| crystal | symmetry | system | functional | remark | volume per atom [Å3/atom] | experiment |
|---|---|---|---|---|---|---|
| VSnS4 | Cmmm | at 1.5 GPa | PBEsol | - | 19.9 | - |
| Sc2InGaS6 | Cm | under biaxial strain of -2% in the (001) plane | PBEsol | - | 20.6 | - |
| MgCdHg2Te4 | Pmm2 | +1.5% uniaxial strain along [001] | r²SCAN | - | 35.1 | - |
| Zr3Al3C5 | P63/mmc | under biaxial strain of +1% in the (0001) plane | PET-MAD-S 1.6 (machine-learned potential) | - | 12.4 | - |
| Mn3Ir | P63/mmc | +3% uniaxial strain along [1-100] | SevenNet-0 (machine-learned potential) | - | 11.8 | - |
| Y2Sc2Al3N7 | R-3m | +1.2% biaxial strain in the (0001) plane | PET-OMat-S (machine-learned potential) | - | 11.3 | - |
| BaPd2CSe | P4mm | - | PBEsol | - | 18.9 | - |
| CdAc4HgGe2 | R-3m | - | r²SCAN | - | 31.4 | - |
| delta-WN | P-6m2 | under biaxial strain of +3% in the (0001) plane | PET-MAD-S 1.6 (machine-learned potential) | - | 10.5 | unstrained WN (P-6m2): volume = 10.23 Å³/atom (diffraction) |
| WP2 | C2/m | - | MACE-MPA-0 (machine-learned potential) | - | 14.9 | volume = 14.60 Å³/atom (diffraction) |
| SnGeBi2Te5 | R3m | - | LDA | - | 31.7 | - |
| B2 TiOs | - | - | LDA | - | 14.0 | volume = 14.47 Å³/atom (diffraction) |
| SrTiO3 | P4mm | - | LDA | - | 11.5 | SrTiO3 (Pm-3m): volume = 11.91 Å³/atom (diffraction) |
| Ca3NP | Pm-3m | - | PBEsol | - | 20.4 | volume = 21.16 Å³/atom (diffraction) |
| ordered WSe0.5Te1.5 | P3m1 | at a pressure of 6 GPa | MACE-MPA-0+D3(BJ) (machine-learned potential) | - | 21.5 | - |
| TiO2 (anatase) | - | at a pressure of 8 GPa | PET-OMAD-S (machine-learned potential) | - | 10.8 | TiO2 (I41/amd) at ambient pressure: volume = 12.01 Å³/atom (diffraction) |
| In2GaAlO6 | Cm | under biaxial strain of +3% in the (001) plane | PBE | - | 12.7 | - |
| ordered Sn0.5Si0.5O2 | Cc | +1.2% [010] uniaxial strain | MACE-MPA-0+D3(BJ) (machine-learned potential) | - | 16.4 | - |
| AgCuTa2O6 | R32 | +1% [0001] uniaxial strain | PET-OMat-S (machine-learned potential) | - | 11.9 | - |
| CuCr2O4 | Fd-3m | - | PBE+U | - | 10.8 | CuCr2O4 (I41/amd): volume = 10.13 Å³/atom (295 K, diffraction) |
| Cd2Si2P3I3 | Cm | - | LDA | - | 23.8 | - |
| ScAlO3 | R3c | -1% [1-100] uniaxial strain | PBEsol | - | 9.7 | unstrained ScAlO3 (Pnma): volume = 9.30 Å³/atom (293 K, diffraction) |
| VGeSi | I4mm | - | SevenNet-0 (machine-learned potential) | - | 13.7 | - |
| Li8CoSe6 | P63cm | - | PBE | not the ground state | 20.7 | - |
| Mo3ReS8 | Pmm2 | -2% biaxial strain in the (010) plane | PBE+D3(BJ) | - | 16.6 | - |
| SnGe2SiO8 | Cmmm | - | rigid-ion Morse (force field) | - | 9.7 | - |
| t-ZrO2 | - | - | LDA | - | 10.8 | volume = 11.13 Å³/atom (diffraction) |
| ordered W0.25Mo0.75Se2 | Imm2 | under biaxial strain of +1.6% in the (010) plane | PBE+D3(BJ) | - | 20.3 | - |
| ordered ZnSe0.5Te0.5 | P3m1 | under biaxial strain of +3% in the (0001) plane | PET-OMat-S+D3(BJ) (machine-learned potential) | - | 26.6 | - |
| Zr4Co7Ge6 | Im-3m | +0.8% biaxial strain in the (001) plane | PBEsol | - | 14.0 | - |
| ZrTi3Si4 | Pm | at 2 GPa | r²SCAN | - | 15.3 | - |
| ZrTa4W3C8 | R3m | under biaxial strain of -1.6% in the (0001) plane | PET-MAD-S 1.6 (machine-learned potential) | - | 10.9 | - |